First-principles data

Compound; Space group; Theory; Result; experimental value
Co3CuO; Pm-3m; PBEsol; "lattice constant a 3.706 Å; mass density 8.361 g/cm^3; average nearest-neighbor distance ⟨dNN⟩ 2.007 Å; average bond length from Co to its 2 closest atoms 1.853 Å"; -
α-SrSiO3; C2/c; HSE06; "lattice constant a 12.37 Å; unit-cell parameter b 7.168 Å; length of lattice vector c 10.90 Å; lattice angle β of the conventional cell 111.6 deg"; a = 12.305, b = 7.129, c = 10.861 Å (single crystal, single-crystal diffraction, on the paper's own axes)